At the MN12-SX level, Ca2Sr2Sb2Se in I4/mmm shows a calculated direct band gap of 1.722 eV.
According to DFT-PBEsol, Zn3Cd3S4Se2 in C2/m (constrained to the Cd3Sn3S4Se2 lattice) has a calculated direct band gap of 0.353 eV.
At the HSE12s level, SnGeSSe3 in P3m1 ((0001) in-plane biaxial strain of +1.6%) shows a calculated direct band gap of 1.122 eV.
At the r²SCAN+D3(BJ) level, C14H12O8S4 in P-1 ((001) in-plane biaxial strain of +2%) shows a calculated direct band gap of 1.035 eV.
At the DFT-HSE06 level, CsZnP in P-6m2 shows a calculated direct band gap of 1.510 eV and a hole effective mass mh* harmonically averaged over directions of 0.266 m_e.
According to GW (G0W0@r²SCAN), Sn2TiPbO6 in P4mm has a calculated direct band gap of 3.441 eV.
At the evGW0@r²SCAN level, NbScO4 in Cmmm (uniaxial [100] strain of +0.8%) shows a calculated direct band gap of 3.909 eV. In experiments on unstrained NbScO4 (monoclinic wolframite-type, P2/c), the band gap is 4.8 eV (powder, UV-vis diffuse reflectance).
At the DFT-HSE06 level, HgYCsSe3 in Cmcm (uniaxial [010] strain of +1.5%) shows a calculated direct band gap of 2.340 eV, a strain energy of 0.577 meV/atom and a uniaxial stress σ (positive in tension) of 0.408 GPa. In the lab, unstrained HgYCsSe3 (orthorhombic, Cmcm) shows a band gap of 2.54 eV (single crystal, (001) face, measured on (001) crystal face).
At the evGW0@r²SCAN level, HgCl2 in P-3m1 shows a calculated direct band gap of 4.141 eV. Measurements on HgCl2 (Pnma) find an optical gap of 4.45 eV (300 K, optical absorption edge).
At the DFT-r2SCAN level, HgZnTe2 in Pm shows a calculated direct band gap of 0.492 eV.
At the DFT-HSE06 level, Sn3AsO4F3 in P1 (constrained to the Ge3AsO4F3 lattice) shows a calculated direct band gap of 4.263 eV.
According to DFT-HSE06, InGaZnO4 in R3m (+4.5% shear strain between [11-20] and [1-100]) has a calculated direct band gap of 2.941 eV, a strain energy of 4.702 meV/atom and a tangential stress of 2.839 GPa. As measured, unstrained InGaZnO4 (R-3m) has a band gap of 3.27 eV (powder, optical gap).
According to evGW@r²SCAN, Ga4In2SeS5 in Cm has a calculated direct band gap of 2.507 eV.
At the DD-RSH-CAM level, ZnCdMg3SeTe4 in Cm shows a calculated direct band gap of 2.698 eV.
According to DFT-r2SCAN, MgCuInTe3 in Cm has a calculated direct band gap of 0.823 eV.
According to B3PW91, rhombohedral perovskite NbKO3 (ε_biax = +2% in the (10-10) plane, all other strains zero) has a calculated direct band gap of 4.924 eV.
According to HSE06+D3(BJ), LiCuBi2O2S2 in P-4m2 has a calculated direct band gap of 1.764 eV, a hole effective mass mh* harmonically averaged over directions of 0.873 m_e and a median of the energy distribution of optical transitions of 5.804 eV.
According to HSE06+D3(BJ), AsS in C2/c has a calculated direct band gap of 2.264 eV and a hole effective mass mh* harmonically averaged over directions of 0.681 m_e.
According to HSE12, HfBaS3 in R-3 has a calculated direct band gap of 3.893 eV and a median of the energy distribution of optical transitions of 7.072 eV.
At the rVV10 level, C7H5BrO2 in P2_1 shows a calculated direct band gap of 2.216 eV.
At the DFT-HSE06 level, Pb5Ge3O8 in I4mm shows a calculated direct band gap of 1.740 eV and a median of the energy distribution of optical transitions of 5.650 eV.
According to GW (G0W0@r²SCAN), Ta2SrBa2O8 in R-3m has a calculated direct band gap of 6.121 eV.
At the DD-r²SCANH level, C4H6N2Te2Ge in Pmmn shows a calculated direct band gap of 5.278 eV.
At the vdW-DF2 level, Si2S3 in R-3 (on the lattice of Ge2S3) shows a calculated direct band gap of 0.639 eV.
According to DFT-HSE06, SbNO in I2_12_12_1 (uniaxial [001] strain of -4.5%, laterally clamped) has a calculated direct band gap of 2.894 eV, a hole effective mass mh* harmonically averaged over directions of 3.013 m_e, a strain energy of 4.294 meV/atom and a uniaxial stress σ (positive in tension) of -1.460 GPa.
At the DFT-r2SCAN level, PbBa2TeO6 in C2/m (remark: doubtful: two programs disagree under PBEsol) shows a calculated direct band gap of 3.288 eV.
At the MS-B86bl level, Rb2LaReN4 in I-4 (at 0.5 GPa) shows a calculated direct band gap of 2.288 eV.
At the TASK level, Li2Ge4O9 in Pca2_1 shows a calculated direct band gap of 4.907 eV.
According to DD-RSH-CAM, Cd2Cu2Ba2Te5 in C2/m has a calculated direct band gap of 1.831 eV.
At the DFT-HSE06 level, Li4BaSb2 in R-3m shows a calculated direct band gap of 1.679 eV.
According to DFT-HSE06, In4PAsSb2 in Aem2 (pressure: 1 GPa) has a calculated direct band gap of 0.439 eV.
According to SOGGA11, MgCaGe in P-62m (uniaxial [0001] strain of +2.4%) has a calculated direct band gap of 0.184 eV.